## YNbB4 in P6/mmm
r2SCAN meta-GGA results
mean atomic volume: 10.4 Å³/atom

## LaAl3O6 in C2/m
r2SCAN meta-GGA results
mean atomic volume: 11.8 Å³/atom

## Hf2Ta2O9 in Pma2
r2SCAN meta-GGA results
mean atomic volume: 13.9 Å³/atom

## cadmium metatitanate (CdTiO3) in R3c
r2SCANh results
mean atomic volume: 11.2 Å³/atom
experiment: CdTiO3 (Pna21): volume 11.03 Å³/atom (diffraction)

## PtZn4 in I4/m
r2SCAN meta-GGA results
mean atomic volume: 14.0 Å³/atom

## KNi2CoO6 in Cmcm
r2SCAN+U results
mean atomic volume: 12.8 Å³/atom

## La2IrSi in Amm2
r2SCAN meta-GGA results
mean atomic volume: 25.3 Å³/atom

## germanium(II) sulfide (GeS) in C2/m
r2SCAN+rVV10 results
mean atomic volume: 24.5 Å³/atom
experiment: GeS (Pnma): volume 20.48 Å³/atom (diffraction)